Crystal	Symmetry	System	observed	Theory	Remark	Result
Ag3PS4 (silver thiophosphate)	#121	-	Ag3PS4 (Pmn21): band gap 2.43 eV (powder, diffuse reflectance)	HSE06	-	computed electronic band gap 2.15 eV
Ru5Al3	P-6m2	-	-	PET-OMAD-S (machine-learned potential)	-	cell volume per atom 14.0 Å^3/atom
SnCd4Se2Te3	#8	using the SnGe4Se2Te3 cell parameters	-	TASK	-	computed electronic band gap 0.00 eV
IrRu2	#71	-	-	r2SCAN	-	cell volume per atom 13.7 Å^3/atom
SnGe	#187	-2% uniaxial strain parallel to [0001]	-	PBEsol	-	N(E) within ~0.2 eV of EF 0.053 states/eV per atom; energy difference ΔE with respect to the unstrained lattice 4.332 meV per atom; applied uniaxial stress (σ > 0 for tension) -2.329 GPa
Cd2Hg2ZnSe5	#8	using the Cd2Hg2ZnS5 cell parameters	-	Stillinger-Weber (force field)	-	lowest ω_opt(Γ) (< 0 if imaginary) 53.83 1/cm
Li3Sb (lithium antimonide)	#225	-	-	WC	-	E_f -0.66 eV/atom
Ca2Ga2Al2Se7S	#6	-	-	HSE06	-	energy of mixing ΔE_mix (reference states: CaGaAlS4 and CaGaAlSe4, both in space group Cmcm) -0.044 meV per atom
Mg2Cd3S2Te3	#44	-	-	evGW0@r2SCAN	-	computed electronic band gap 2.16 eV
In2Ga2AlSb5	#119	-	-	HSE06	-	E_f -0.24 eV/atom
BaLaHf2O5	#123	-	-	r2SCAN	doubtful	electron-phonon mass enhancement parameter λ 0.409
MgPb2S3	#156	-	-	HSE06	-	computed lowest direct bandgap 1.999 eV